First-principles data

Calculations on Ba2Pd2Si3Ge3 (C2) with PBEsol yield a formation energy per atom of -0.61 eV/atom.
Calculations on LiCa2NS (No. 123) with WC yield a median optical transition energy of 4.908 eV.
With r2SCAN, we obtain for rutile IrO2 (+3% uniaxial deformation along [001]) an average volume per atom of 10.7 Å³/atom. In the lab, unstrained IrO2 (P42/mnm) shows a volume of 10.68 Å³/atom (diffraction).
With PBEsol, we obtain for Nb2MoO8 (P1) (+2.4% biaxial strain in the (001) plane) (remark: without LO-TO splitting) a highest optical phonon frequency at Γ of 943 cm-1.
With PBEsol, we obtain for HfSe2 (No. 70) a formation energy per atom of -1.27 eV/atom.
Calculations on Ag2CdSiSTe3 (No. 8) with rev-vdW-DF2 (remark: doubtful: the gap is so narrow that the bands may be inverted) yield a hole effective mass mh* harmonically averaged over directions of 0.520 m₀.
With LDA, we obtain for V3CuN (No. 221) (same cell size and shape as Co3CuN) a calculated electronic band gap of 0.00 eV.
Calculations on SrO4 (No. 15) with r2SCAN+D3(BJ)-ATM yield a formation energy per atom of -1.13 eV/atom.